First-principles data

ScGeNO2 (Imma) | DFT-PBEsol (remark: without LO-TO splitting) | highest-frequency Γ mode without LO–TO splitting: 747 cm-1
ordered HgSe0.5Te0.5 (P3m1) | DFT-r2SCAN (remark: without LO-TO splitting) | highest-frequency Γ mode without LO–TO splitting: 168 cm-1
Fe3Ga (Immm), -1% uniaxial strain along [010] | DFT-HSE06 (remark: without LO-TO splitting) | highest-frequency Γ mode without LO–TO splitting: 269 cm-1
CaTc2O8 (P-3m1) | DFT (LDA) (remark: without LO-TO splitting) | highest-frequency Γ mode without LO–TO splitting: 956 cm-1
caesium silver bismuth chloride double perovskite, (001)-plane biaxial strain: -2.4% | DFT-PBEsol (remark: without LO-TO splitting) | highest-frequency Γ mode without LO–TO splitting: 294 cm-1; vs observed: unstrained Cs2AgBiCl6 (Fm-3m): highest zone-centre phonon = 282 cm⁻¹ (powder, Raman)
ScVO4 (P2/c) | DFT-r2SCAN (remark: without LO-TO splitting) | highest-frequency Γ mode without LO–TO splitting: 864 cm-1; vs observed: ScVO4 (I41/a): highest zone-centre phonon = 826.1 cm⁻¹ (powder, Raman)
AgSn (P2_1/m) | DFT-PBEsol (remark: without LO-TO splitting) | highest-frequency Γ mode without LO–TO splitting: 153 cm-1
Ca2BiNbO6 (C2/m) | DFT-PBEsol (remark: without LO-TO splitting) | highest-frequency Γ mode without LO–TO splitting: 728 cm-1